{"formula": "pyrite-type FeTe2 (001)", "sg": "#205", "case": "slab thickness = 12.4 Å", "experiment": "bulk FeTe2 (Pnnm): band gap = 0.35 eV (electrical transport)", "xc": "HSE06", "computed energy band gap [eV]": 1.37}
{"formula": "Zr4GaSi", "case": "(101) film, about 8 Å thick (on the ordered crystal's own axes), with Cd for the outermost Ga", "xc": "HSE06", "computed energy band gap [eV]": 0.00}
{"formula": "GeSiCSn", "sg": "Pmm2", "case": "(010) surface, 13.2 Å film", "xc": "HSE06", "computed energy band gap [eV]": 0.00}
{"formula": "Ge5Si", "sg": "P21/m", "case": "(100) surface, 13.8 Å film, hydrogen-capped", "xc": "HSE06", "computed energy band gap [eV]": 1.41}
{"formula": "ordered B2CSe0.75S0.25", "sg": "#5", "xc": "HSE06", "computed energy band gap [eV]": 1.72}
{"formula": "HfPd6Zn5 (010)", "sg": "#65", "case": "slab thickness = 18.1 Å", "xc": "r²SCAN", "computed energy band gap [eV]": 0.00}
{"formula": "SrAg2Zn2", "sg": "P4/nmm", "case": "(100) surface, 6.7 Å film", "xc": "HISS", "computed energy band gap [eV]": 0.00}
{"formula": "NiCu2Al (11-20)", "sg": "#160", "case": "slab thickness = 7.9 Å", "xc": "HISS", "computed energy band gap [eV]": 0.00}
{"formula": "Nb2Co2Cu", "sg": "P4/mbm", "xc": "SOGGA", "computed energy band gap [eV]": 0.00}
{"formula": "MoReS4", "sg": "#6", "xc": "HSE06+D3(BJ)", "computed energy band gap [eV]": 0.76}
{"formula": "BeCdHgS3 (11-20)", "sg": "#156", "case": "slab thickness = 5.8 Å", "xc": "PBEsol", "computed energy band gap [eV]": 1.83}
{"formula": "AgCu4 (110)", "sg": "#139", "case": "slab thickness = 7.5 Å", "xc": "r²SCAN+D4", "computed energy band gap [eV]": 0.00}
{"formula": "Na2TlPS4 (100)", "sg": "#121", "case": "slab thickness = 14.1 Å", "xc": "HISS+SOC", "computed energy band gap [eV]": 3.42}
{"formula": "Mg4Pd5Cu (101)", "sg": "#123", "case": "slab thickness = 12.3 Å", "xc": "HSE06", "computed energy band gap [eV]": 0.00}
{"formula": "Mg2ZnHg7S6Se4", "sg": "C2", "xc": "HSE06", "computed energy band gap [eV]": 1.04}
{"formula": "HfZrBiSb (11-20)", "sg": "#164", "case": "slab thickness = 10.3 Å", "xc": "HSE06", "computed energy band gap [eV]": 0.00}
{"formula": "Mg5AgIn4 (110)", "sg": "#123", "case": "slab thickness = 9.2 Å", "xc": "HSE06", "computed energy band gap [eV]": 0.00}
{"formula": "Li2NbF6 (10-10)", "sg": "#162", "case": "slab thickness = 4.3 Å", "xc": "HSE06", "computed energy band gap [eV]": 0.00}
{"formula": "ordered W0.5Mo0.5S2", "sg": "#35", "case": "isolated sheet, 1-layer slab", "experiment": "W0.5Mo0.5S2 (alloy, P63/mmc): band gap = 2.2 eV (1 layer, 300 K, scanning tunnelling spectroscopy)", "xc": "HSE06+D3(BJ)", "computed energy band gap [eV]": 2.20}
{"formula": "NdRu2Ge2", "sg": "#139", "xc": "TASK", "remark": "4f levels left out", "computed energy band gap [eV]": 0.00}
{"formula": "ordered Mg0.2Hg0.8S0.2Te0.2Se0.6", "sg": "#6", "xc": "N12", "computed energy band gap [eV]": 0.00}
{"formula": "FeCo4Ni8 (001)", "sg": "#12", "case": "slab thickness = 10.1 Å", "xc": "HISS", "computed energy band gap [eV]": 0.00}
{"formula": "YFe4Ge2", "case": "(100) film, about 7 Å thick", "xc": "BEEF-vdW", "computed energy band gap [eV]": 0.00}
{"formula": "LaIrCoO6", "sg": "P312", "case": "(11-20) surface, 10.1 Å film", "xc": "PBEsol", "computed energy band gap [eV]": 0.00}
{"formula": "TaIrCo (10-10)", "sg": "#194", "case": "slab thickness = 11.0 Å", "xc": "HISS+SOC", "computed energy band gap [eV]": 0.00}
{"formula": "La6SbBi5 (010)", "sg": "#12", "case": "slab thickness = 13.9 Å", "xc": "HSE06", "computed energy band gap [eV]": 0.00}
{"formula": "V4MoIr5 (110)", "sg": "#123", "case": "slab thickness = 5.8 Å", "xc": "LDA", "computed energy band gap [eV]": 0.00}
{"formula": "Hf2C", "sg": "R-3m", "case": "(11-20) surface, 6.5 Å film", "xc": "WC", "computed energy band gap [eV]": 0.00}
{"formula": "ordered Cd0.2Hg0.8Te (100)", "sg": "#44", "case": "slab thickness = 9.2 Å", "experiment": "bulk Cd0.2Hg0.8Te (alloy, F-43m): band gap = 0.15 eV (295 K, standard empirical value)", "xc": "HSE06", "remark": "doubtful: the cells may differ in a second way, such as a distortion that only some of them made, so their differences needn't come from the stated change", "computed energy band gap [eV]": 1.43}
{"formula": "TaV5C4", "case": "(100)-cut slab, approximately 12 Å thick, indexed in the ordered unit cell, with Nb on the outermost V sites", "xc": "HISS+SOC", "computed energy band gap [eV]": 0.00}
{"formula": "YB2C2", "sg": "I4/mcm", "case": "(101) surface, 8.5 Å film", "experiment": "bulk YB2C2 (P4/mbm): band gap = 0 eV (a metal, no gap)", "xc": "HSE06", "computed energy band gap [eV]": 0.00}
{"formula": "Co2ZnSn4", "sg": "R-3m", "xc": "HISS", "computed energy band gap [eV]": 0.00}